compound  space group  system  method  remark  theoretical band gap [eV]  experiment
WMoS4  P-6m2  +1.2% biaxial strain in the (0001) plane  GW (G0W0@LDA)  -  1.20  unstrained WMoS4 (alloy, P63/mmc): band gap = 1.4 eV (photoluminescence at ambient conditions)
SnSi5C6  P3m1  at 4.5 GPa  PW91  -  0.67  -
CaMgTe2  P3m1  -  PBE0@PBE  -  3.78  -
SnCl2 (tin dichloride)  C2/m  on the lattice of VCl2  r2SCAN0  -  1.83  unstrained SnCl2 (Pnma): band gap = 3.9 eV
CoTe2 (cobalt ditelluride)  -  free-standing 2D crystal, +1% biaxial strain in its plane  revPBE  -  0.00  -
Pb2ZrTiO6 (lead zirconate titanate 50/50)  P4/mmm  -  DFT-HSE06  -  3.35  -
AlFeP2S6  -  free-standing 2D crystal, -2.4% uniaxial strain along a shortest lattice vector  DFT-PBEsol  doubtful: the gap is so narrow that the bands may be crossed or inverted  0.14  -
Al3As2Sb  P3m1  -  DFT-HSE06  -  1.27  -